DFT results

Q: What does HSE03 give for ordered Sc0.6Al0.4N in I4/mmm?
A: The computed band gap is 1.20 eV.

Q: What does HSE06 give for wurtzite CdS (-1.5% biaxial strain in the (0001) plane)?
A: The computed band gap is 2.13 eV.
Experiment gives unstrained CdS (P63mc) a band gap of 2.42 eV (bulk).

Q: What does HSE06 give for InGaAs2 in P3m1?
A: The computed band gap is 0.19 eV.
Measurements on Ga0.5In0.5As (alloy) find a band gap of 0.8 eV (polycrystal, 100 K, direct, n = 5e16 to 2.5e18 cm-3, photoconductivity).

Task: estimate the PBE result for GaAlAsSb in Pmm2 (+2% uniaxial strain along [100], other dimensions held).
Answer: computed band gap 0.15 eV

Task: estimate the HSE06@PBE result for ordered W0.5Mo0.5O3 in Pm (+1.5% shear strain between [100] and [010]).
Answer: computed band gap 2.96 eV

Task: estimate the r²SCAN result for GaInAsBi in R3m.
Answer: computed band gap 0.00 eV

Q: What does PBE give for LiBeAs in P4/nmm (on the lattice of LiCoAs)?
A: The computed band gap is 0.99 eV.

Task: estimate the PBE+D3(BJ) result for CuGaO2 in P4mm.
Answer: computed band gap 0.00 eV
Experiment gives CuGaO2 (Pna21) a band gap of 1.47 eV (powder, diffuse reflectance absorption edge).